The (100) surface of HfZr5N5 [C2/m, no. 12] (thickness t = 4.8 Å) was studied in r2SCAN+SOC, where its computed energy band gap equals 0.00 eV. The (100) surface of YIrPtSi2 [P4/nmm] (8.2 Å film) was studied in HSE, where its computed energy band gap equals 0.00 eV. Within HSE12s, MoPt6Pd [P4/mmm, no. 123] is found to have a computed energy band gap of 0.00 eV. Within mBEEF, the (010) surface of Sr2Ag2In [C2/c, no. 15] (thickness t = 9.1 Å) is found to have a computed energy band gap of 0.00 eV. The (10-10) surface of Sr2Au3Al6 [P-62m] (13.7 Å film) was studied in GGA-PBEsol, where its computed energy band gap equals 0.00 eV. Within HISS, the (110) surface of Ir3Rh5 [P4/mmm, no. 123] (thickness t = 5.7 Å) is found to have a computed energy band gap of 0.00 eV. Within HSE, the (10-10) surface of Ta4W2Mo3 [P-3m1, no. 164] (thickness t = 15.6 Å) is found to have a computed energy band gap of 0.00 eV. Within HSEsol, the (110) surface of SnCoGe [F-43m, no. 216] (thickness t = 10.4 Å) is found to have a computed energy band gap of 0.00 eV. Within HSE, the (110) surface of caesium silver iron chloride double perovskite (thickness t = 10.7 Å) (remark: not the ground state) is found to have a computed energy band gap of 2.21 eV. In the lab, bulk Cs2AgFeCl6 (cubic double perovskite, Fm-3m) shows a band gap of 1.6 eV (UV-Vis diffuse reflectance). The (100) surface of tetragonal hafnium(IV) oxide (thickness t = 5.3 Å) was studied in WC (remark: doubtful: the cell's symmetry or starting geometry may have kept it from a lower structure), where its computed energy band gap equals 2.63 eV. In experiments on bulk HfO2 (monoclinic, P21/c), the band gap is 6.0 eV (approximate). Au2Cu3Al2 [C2/m, no. 12] was studied in HSE, where its computed energy band gap equals 0.00 eV. Within r²SCAN, Rb3AuSn4 [Pmmn, no. 59] is found to have a computed energy band gap of 0.79 eV. The (100) surface of RuCo2Ni3Al6 [P2/m, no. 10] (thickness t = 18.1 Å) was studied in HSE, where its computed energy band gap equals 0.00 eV. BaAg2Bi2 [P2_1/m, no. 11] was studied in HSE, where its computed energy band gap equals 0.00 eV. Ba3Zr2PbO9 [P-3m1, no. 164] was studied in SCAN, where its computed energy band gap equals 3.09 eV. Ti3RhCo4Ir4 [P2/m, no. 10] was studied in PBEsol+SOC, where its computed energy band gap equals 0.00 eV. The (11-20) surface of TiAuAl [P63/mmc] (4.4 Å film) was studied in HSE, where its computed energy band gap equals 0.00 eV. Within MVS, AuCu2Zn [Pmmm, no. 47] is found to have a computed energy band gap of 0.00 eV. Within PBEsol+DMFT, the (110) surface of MnIr4 [I4/m, no. 87] (thickness t = 12.7 Å) (remark: not the ground state) is found to have a computed energy band gap of 0.00 eV. Within LDA+SOC, UMoC2 [Pnma, no. 62] is found to have a computed energy band gap of 0.00 eV. Within PBEsol+D3(BJ), a free-standing 2D crystal of Sn3S4Se2 [C2/m, no. 12] (number of layers: 1) is found to have a computed energy band gap of 0.97 eV. cupric sulfate (CuSO4) [P2_1/m, no. 11] was studied in HSE06+D3(BJ) (remark: not the ground state), where its computed energy band gap equals 3.33 eV. The (110) surface of ZrSnS4 [Imma, no. 74] (thickness t = 5.1 Å) was studied in LDA, where its computed energy band gap equals 1.13 eV. Within HSE, Ni3Au2In2 [R-3m, no. 166] is found to have a computed energy band gap of 0.00 eV.